Computed values

formula & symmetry & method & volume [Å³/atom] & experimental value \\
\hline
LiIn$_2$Ga & No. 123 & DFT (r2SCAN) & 21 & - \\
K$_3$LiCa$_4$(BO$_3$)$_4$ & No. 146 & DFT (r2SCAN) & 14 & - \\
ZnGaAsTe & No. 9 & r²SCAN+rVV10 & 25 & - \\
Ca2Pt2Ga & Immm & DFT (r2SCAN) & 21 & - \\
PtO$_2$ & No. 12 & DFT (r2SCAN) & 13 & - \\
Li$_2$MgPt$_4$Zn & No. 123 & DFT (r2SCAN) & 14 & - \\
Rb2AgAsCl6 & Fm-3m & hybrid DFT (HSE06) & 28 & - \\
LiMgN & F-43m & DFT (r2SCAN) & 10 & - \\
SrCaBeN$_2$ & No. 123 & DFT (r2SCAN) & 16 & - \\
Zr$_5$Sb$_3$Se & No. 193 & DFT (r2SCAN) & 22 & - \\
Hg$_3$Te$_2$I$_2$ & No. 5 & DFT (r2SCAN) & 38 & Hg3Te2I2 (C2/c): volume 34.77 Å³/atom (diffraction) \\
WN$_2$H & No. 160 & DFT (r2SCAN) & 10 & - \\
CaOs$_2$Si$_2$ & No. 139 & DFT (r2SCAN) & 17 & - \\
ZrIrBi & F-43m & r²SCAN+D4 & 22 & - \\
Al3VO7 & R3m & DFT (r2SCAN) & 11 & - \\
CaYb$_2$Ga$_2$H$_2$ & No. 139 & DFT (r2SCAN) & 18 & - \\
RuH$_3$ & No. 221 & DFT (r2SCAN) & 6 & - \\
KNa2Au3Sb2 & R-3m & DFT (r2SCAN) & 27 & - \\
InSeCl & R3m & r²SCAN+rVV10 & 27 & - \\
SrTeO3 & R3m & DFT (r2SCAN) & 18 & SrTeO3 (C2): volume 17.89 Å³/atom (295 K, diffraction) \\
MoMn & No. 221 & DFT (r2SCAN) & 14 & - \\
TlReO4 & P-4 & DFT (r2SCAN) & 19 & TlReO4 (P21/c): volume 18.22 Å³/atom (diffraction) \\
MgSiH$_6$ & No. 148 & DFT-PBEsol & 8 & - \\
W$_2$MoS$_6$ & No. 8 & r²SCAN+D4 & 18 & - \\